Simulation summary

formula & space group & case & lab value & functional & remark & highest phonon wavenumber at q = 0 (without LO–TO splitting) [cm^-1] \\
\hline
AuCoSn2 & No. 146 & - & - & PET-OMat-S (machine-learned potential) & without LO-TO splitting & 226 \\
RuNi & No. 123 & uniaxial strain ∥ [100]: +1.5% & - & PET-OMat-S (machine-learned potential) & without LO-TO splitting & 229 \\
HfMoTiN3 & No. 44 & - & - & SevenNet-0 (machine-learned potential) & without LO-TO splitting & 473 \\
TlAlF4 & P4/mmm & +3% uniaxial strain along [001], other dimensions held & - & DFT-PBEsol & without LO-TO splitting & 618 \\
rock-salt TlCl & Fm-3m & - & TlCl (Pm-3m): zone-centre TO phonon = 63 cm⁻¹ (infrared reflectivity oscillator fit) & DFT-PBE & without LO-TO splitting & 64 \\
TiN (titanium(III) nitride) & - & +3% biaxial strain parallel to (001) & - & GFN1-xTB (tight binding) & without LO-TO splitting & 344 \\
NiAs-type nickel sulphide & - & +3.6% (0001) biaxial strain, out-of-plane dimension fixed & unstrained NiS (R3m): highest zone-centre phonon = 370 cm⁻¹ (Raman) & DFT-PBE & without LO-TO splitting & 242 \\
MgZnHf2O6 & R3 & - & - & SevenNet-0 (machine-learned potential) & without LO-TO splitting & 634 \\
3C-SiC & F-43m & - & highest zone-centre phonon = 797.5 cm⁻¹ (3C (zinc blende), 292 K, FTIR reflectance) & DFT (LDA) & without LO-TO splitting & 799 \\
Si5CGe4 & Imm2 & +1.5% biaxial strain in the (001) plane & - & DFT-PBEsol & without LO-TO splitting & 719 \\
ZrO2 (zirconium(IV) oxide) & No. 137 & - & highest zone-centre phonon = 648 cm⁻¹ (tetragonal, powder, Raman spectroscopy) & RPBE & without LO-TO splitting & 614 \\
half-Heusler ScPtSb & No. 216 & - & - & DFT-PBEsol & without LO-TO splitting & 228 \\
TiSiO4 (titanium orthosilicate) & No. 216 & at 3 gigapascals & - & DFT-PBEsol & without LO-TO splitting & 1110 \\
TaTi3C4 & P-43m & - & - & GFN1-xTB (tight binding) & without LO-TO splitting & 715 \\
cubic perovskite caesium calcium fluoride & No. 221 & - & - & DFT-PBE & without LO-TO splitting & 333 \\
Zn2Ta2O7 & No. 227 & - & - & MACE-MPA-0 (machine-learned potential) & without LO-TO splitting & 935 \\
HfNbNi2 & No. 123 & - & - & DFT-PBEsol & without LO-TO splitting & 199 \\
PbMgSSe & No. 160 & - & - & PET-OMat-S (machine-learned potential) & without LO-TO splitting & 323 \\
TiHfO4 & F-43m & - & - & DFT-PBEsol & without LO-TO splitting & 992 \\
2H-zinc monosulfide & - & uniaxial strain ∥ [11-20]: +1.6% & unstrained ZnS (F-43m): highest zone-centre phonon = 278 cm⁻¹ (at 16 K, by Raman scattering) & DFT (LDA) & without LO-TO splitting & 364 \\
HfC (hafnium(IV) carbide) & No. 225 & with the lattice vectors of TiC & - & SevenNet-l3i5 (machine-learned potential) & without LO-TO splitting & 620 \\
ordered PbTe0.5S0.5 & No. 123 & - & - & DFT-PBEsol & without LO-TO splitting & 96 \\
Sn3MgO4 & No. 38 & - & - & PBE+D3(BJ) & without LO-TO splitting & 565 \\
La2LuAlO6 & No. 148 & - & - & SevenNet-l3i5 (machine-learned potential) & without LO-TO splitting & 681 \\